First-principles data

- L21 AlCo2Ta, -1.5% biaxial strain parallel to (001): TASK net moment 0.5 μB/atom; vs lab value: unstrained AlCo2Ta (Fm-3m): saturation moment per atom 0.375 μB
- BiRb2CsF6 (R3, no. 146), -1% biaxial strain parallel to (0001): DFT-r2SCAN strain normal to the (0001) plane 1.831 %
- NbLu2PO8 (P-42m, no. 111): r2SCAN+D3(BJ) mean electronic relative permittivity 4.141, long-wavelength refractive index (mean over directions) 2.035, birefringence (extraordinary less ordinary index) 0.094
- Li4Ge4AsP3 (R3m): DFT (LDA) (remark: doubtful: it includes the strain energy of another functional's geometry) energy of formation -0.3 eV/atom
- GaNbSc (P4/nmm, no. 129): r2SCAN+D3(BJ) volume 19 Å³/atom
- AuCs4HCl2 (P2/m, no. 10): DFT-HSE06 lattice constant a 8.638 Å, lattice constant b 4.967 Å, lattice constant c 8.633 Å, density 3.802 g/cm³, mean distance to the nearest neighbour 3.485 Å, β of the conventional cell 109.3 °
- Cd2Sn3O8 (C2/m): DFT-HSE06 mean electron mass 0.26 m_e
- NaCsSe (P-6m2, no. 187): PET-OMAD-S (machine-learned potential) energy of formation -1.0 eV/atom
- Rb2I2BrCl3 (R3m): DFT-PBEsol calculated band gap 1.9 eV
- Zn3MgSe3Te (P3m1, no. 156): DFT (LDA) mean electron mass 0.09 m_e
- ZrTeS4 (P2/m), +3.6% shear strain between [100] and [010]: r2SCAN+D3(BJ) energy relative to the unstrained cell 0.904 meV/atom, shear stress 0.337 GPa
- CrSnS2 (R-3m): DFT-HSE06 (remark: not the ground state) net moment 0.7 μB/atom
- RbLiCdO2 (C2/m): vdW-DF-C09 (remark: doubtful: it includes the strain energy of another functional's geometry) energy of formation -1.6 eV/atom
- AlB2 (P6/mmm, no. 191), uniaxial strain ε = +1% along [0001]: DFT-PBEsol lowest optical phonon at the zone centre (negative if imaginary) 290.2 cm⁻¹
- CaPbTeBr2 (P2/m): rVV10 volume 34 Å³/atom
- Sn3CaSe4 (Pm-3m, no. 221): PET-OMAD-S (machine-learned potential) highest zone-centre vibration of the computed cell 174.3 cm⁻¹, energy of mixing from SnSe and CaSe in the Fm-3m structure -0.199 meV/atom